BLYP run on InMo2O8Sc [P-3m1] finished: formation energy from the elements = -2.46 eV per atom
PET-OMAD-S (machine-learned potential) run on As3Ba [C2/m], (001) in-plane biaxial strain of +1.6%, no out-of-plane cell relaxation finished: frequency of the lowest Γ-point optical mode (negative values denote imaginary frequencies) = 42.28 cm-1
hybrid DFT (HSE06) run on Al2PSb [C2/m], cell parameters taken from Ga2PSb finished: calculated band gap E_g = 0.00 eV
DFT-PBEsol run on InN2SSc4 [P-6m2] (remark: without LO-TO splitting) finished: maximum zone-center phonon frequency (no LO-TO splitting) = 461 cm-1
r2SCAN+D3(BJ) run on BaCdO2 [P3121] finished: frequency of the lowest Γ-point optical mode (negative values denote imaginary frequencies) = 20.58 cm-1, one-third of the trace of the high-frequency dielectric tensor = 4.096, n_avg (long-wavelength limit, mean over directions) = 2.024, extraordinary minus ordinary refractive index = -0.007
DFT-PBEsol run on Al2GaN3Zr6 [C2/m] finished: calculated band gap E_g = 0.00 eV
MACE-MPA-0 (machine-learned potential) run on Ni5V [Cmmm] finished: bulk elastic modulus = 214 GPa
hybrid DFT (HSE06) run on Ca2Ag [I4/mcm] finished: mean density of states in a window of roughly ±0.2 eV centred on E_F = 0.629 states/eV per atom, arithmetic mean of the Voigt and Reuss shear moduli = 13.81 GPa, Young's modulus E in the Hill approximation = 35.47 GPa, C11 = 47.07 GPa, C12 = 19.41 GPa, C13 = 17.33 GPa
DFT (r2SCAN) run on rock-salt CsF [Fm-3m] finished: volume per atom = 27.2 Å3/atom; vs experiment: volume 27.11 Å³/atom (diffraction)
TASK run on Ga3O8ScZn2 [R-3m], cell parameters taken from Zn2Ga3AlO8 finished: calculated band gap E_g = 4.78 eV
WC run on Cs3H4KPt2 [P-4m2] finished: conduction-band effective mass = 0.57 m₀
PBEsol+SOC run on GaMn [P213] finished: mean density of states in a window of roughly ±0.2 eV centred on E_F = 0.859 states/eV per atom, maximum site-projected spin moment = 2.854 Bohr magnetons, maximum absolute local orbital moment = 0.016 Bohr magnetons
HSE06+D3 run on CdI2-type VI2 [P-3m1], +3% uniaxial strain along [1-100], other dimensions held finished: maximum site-projected spin moment = 2.704 Bohr magnetons, total energy per atom referenced to zero strain = 5.617 meV/atom, uniaxial stress σ (positive in tension) = 1.630 GPa
DFT (r2SCAN) run on C3Si2Zr [Imm2], uniaxial strain ε = -1.5% along [010] (remark: without LO-TO splitting) finished: maximum zone-center phonon frequency (no LO-TO splitting) = 798 cm-1
DFT (r2SCAN) run on AgBi2O6Ru [R3] finished: net magnetization = 0.30 μB/atom
DFT-PBEsol run on AgSeO3 [P21/m] finished: formation energy from the elements = -0.44 eV per atom
DFT (r2SCAN) run on BaHf2O6Sr [R3], under 2.5 GPa finished: static dielectric constant = 12.5
DFT (r2SCAN) run on Cl6FeIn [P-1] finished: formation energy from the elements = -1.16 eV per atom
r2SCAN+D3(BJ)+SOC run on Ge2MoSi2W [C2/m] finished: formation energy from the elements = -0.20 eV per atom
DFT-PBEsol run on BaPbSe2 [R-3m] (remark: without LO-TO splitting) finished: maximum zone-center phonon frequency (no LO-TO splitting) = 141 cm-1
vdW-DF2 run on Cl6GeSbTl [P312] (remark: doubtful: it relaxed to a cell whose proportions differ from the given one's by over 8%; without LO-TO splitting) finished: maximum zone-center phonon frequency (no LO-TO splitting) = 236 cm-1
r2SCAN+SOC run on PtRuCuAl3 [Pmm2] finished: formation energy from the elements = -0.29 eV per atom
DFT-PBEsol run on CrInRu2 [R-3m] (remark: not the ground state) finished: bulk elastic modulus = 225 GPa
hybrid DFT (HSE06) run on Mg3NSb [Pm-3m], cell parameters taken from Mg3NBi finished: calculated minimum direct band gap = 1.571 eV; vs experiment: Mg3NSb (Pm-3m): smallest direct gap 1.3 eV (film, 295 K, optical absorption onset)
Vashishta (force field) run on orthorhombic tridymite (O2Si) [C2221], under 1.5 GPa finished: volume per atom = 13.5 Å3/atom; vs experiment: O2Si (C2221) at ambient pressure: volume 15.08 Å³/atom (diffraction)
B1WC run on As2K2Pt [Cmcm] finished: calculated band gap E_g = 1.37 eV
DFT-PBEsol run on GeLi2MoN4 [I-4], (001) in-plane biaxial strain of +2%, no out-of-plane cell relaxation finished: frequency of the lowest Γ-point optical mode (negative values denote imaginary frequencies) = 233.3 cm-1
DFT (LDA) run on zinc-blende InSb [F-43m], uniaxial strain ε = +2% along [110] finished: total energy per atom referenced to zero strain = 2.316 meV/atom, uniaxial stress σ (positive in tension) = 1.140 GPa
SevenNet-l3i5+D3(BJ) (machine-learned potential) run on F5V [P4/n] finished: frequency of the lowest Γ-point optical mode (negative values denote imaginary frequencies) = 11.23 cm-1
DFT-PBEsol run on GaIrRhTi [F-43m] (remark: without LO-TO splitting) finished: maximum zone-center phonon frequency (no LO-TO splitting) = 232 cm-1
DFT (r2SCAN) run on InRu2W [P4/mmm] finished: mean density of states in a window of roughly ±0.2 eV centred on E_F = 0.838 states/eV per atom, avg. Fermi velocity v_F = 4.224 10⁵ m/s, direction-averaged ω_p = 5.699 eV, intraband plasma energy for polarisation parallel to the basal plane = 5.827 eV, Drude ħω_p (c-axis component) = 5.435 eV, direction-averaged ρλ = 7.904 10⁻¹⁶ Ω m²
DFT (r2SCAN) run on Nb3Ge5As [C2] finished: average distance from the Nb site to its 10 nearest neighbors = 2.803 Å